Simulation summary

B3LYP predicts that MnSnTa$_{2}$O$_{8}$ in C2/m, no. 12 (+2.4% isotropic strain within the (100) plane) has a largest spin moment on one atom of 4.535 μB.
PBE gives HgMnS$_{2}$ in Cm, no. 8 a largest spin moment on one atom of 4.163 μB.
HSE06 gives Na$_{4}$CuPdF$_{8}$ in P$\bar{1}$, no. 2 (+1.2% isotropic strain within the (001) plane) a largest spin moment on one atom of 0.812 μB.
PBE gives Pd$_{3}$V$_{2}$Sb$_{4}$ in P6$_{3}$/mmc, no. 194 a largest spin moment on one atom of 0.730 μB.
LDA gives manganese monoselenide in F$\bar{4}$3m, no. 216 (AFM, alternating (111) planes) a largest spin moment on one atom of 3.705 μB and an energy relative to the ferromagnetic start of -283.8 meV per Mn atom.
PBEsol+U gives Hf2TiVO8 in P-42m (on the lattice of Hf2ZrTiO8) a largest spin moment on one atom of 1.036 μB.
In the lab, Ni3TeO6 (R3) shows an ordered moment of 2.03 μB (for Ni, neutron powder diffraction). LAK gives trinickel tellurate in R3, no. 146 a largest spin moment on one atom of 1.678 μB.
PBE gives a 2D form of chromic iodide (biaxial strain ε$_{∥}$ = +0.75%) a largest spin moment on one atom of 3.199 μB.
PBE+U gives Ca$_{3}$MnPtO$_{6}$ in R$\bar{3}$c, no. 167 a largest spin moment on one atom of 4.570 μB.
LDA predicts that MnBi2Se2Te2 in R3m (-1% biaxial strain in the (0001) plane) has a largest spin moment on one atom of 4.614 μB.
r2SCAN gives Li$_{4}$Mn$_{5}$Fe$_{3}$O$_{16}$ in Cm, no. 8 a largest spin moment on one atom of 4.130 μB.
PBE predicts that a sheet of FeInO2Cl2 has a largest spin moment on one atom of 4.151 μB.
r2SCAN predicts that Bi$_{2}$Ti$_{2}$V$_{2}$O$_{11}$ in P1, no. 1 has a largest spin moment on one atom of 1.050 μB.
r2SCAN gives CuMnF$_{6}$ in P4$_{2}$nm, no. 102 a largest spin moment on one atom of 3.020 μB.
HSE06 predicts that thiospinel magnesium thiochromite has a largest spin moment on one atom of 3.069 μB.
r2SCAN gives a 2D form of CoNiO$_{4}$ a largest spin moment on one atom of 0.881 μB.
r2SCAN gives CdMnO2 in R-3m (at 5 GPa) a largest spin moment on one atom of 4.498 μB.
r2SCAN+rVV10 gives MnFeC2O6 in R-3 a largest spin moment on one atom of 4.216 μB.
As measured, FePO4 (Pnma) has an ordered moment of 4.15 μB (for Fe, at 2 K, by neutron diffraction, on a powder). LDA gives beta-quartz-type ferric orthophosphate (remark: not the ground state) a largest spin moment on one atom of 3.848 μB.
PBE predicts that TiNbMn$_{4}$ in P$\bar{3}$m1, no. 164 has a largest spin moment on one atom of 0.940 μB.
r2SCAN gives FeI2O6 in P21 a largest spin moment on one atom of 3.650 μB.
LDA+U gives SbFeSe$_{3}$ in R3c, no. 161 a largest spin moment on one atom of 3.582 μB.
r2SCAN predicts that CsNa7Fe2O6 in C2/m has a largest spin moment on one atom of 3.530 μB.
HSEsol gives Cr2AlO4 in I41/amd a largest spin moment on one atom of 2.834 μB.
When AgCrS2 (R3m) is measured, the ordered moment is 2.66 μB (for Cr, at 1.5 K, by neutron diffraction, on a powder). LDA predicts that AgCrS2 in R3m has a largest spin moment on one atom of 2.653 μB.
r2SCAN predicts that RbK2Mn2F7 in I4/mmm (+1% biaxial strain in the (001) plane) (remark: not the ground state) has a largest spin moment on one atom of 4.190 μB, an energy relative to the unstrained cell of 1.001 meV/atom and a mean in-plane stress, positive in tension of 1.006 GPa.
PBE+U predicts that EuIn2As2 in P63/mmc has a largest spin moment on one atom of 6.740 μB.
LDA gives a sheet of Fe2SeTe a largest spin moment on one atom of 0.000 μB.
In the lab, Mn0.50Zn0.50 (alloy, β1, CsCl type, Pm-3m) shows an ordered moment of 3.4 μB (for Mn, canted, total Mn moment, neutron diffraction). HSE06 gives MnZn in Pm$\bar{3}$m, no. 221 a largest spin moment on one atom of 3.960 μB.
PBEsol predicts that Mn$_{2}$ZrTiO$_{6}$ in R3, no. 146 has a largest spin moment on one atom of 3.970 μB.
PBE+U predicts that BaFe$_{2}$GeO$_{6}$ in Cc, no. 9 has a largest spin moment on one atom of 4.260 μB.
Experiment gives BaMnO3 (P63/mmc) an ordered moment of 1.31 μB (for Mn, 1.7 K, neutron powder diffraction). PBEsol predicts that 2H-barium manganese trioxide in P6$_{3}$/mmc, no. 194 has a largest spin moment on one atom of 2.670 μB.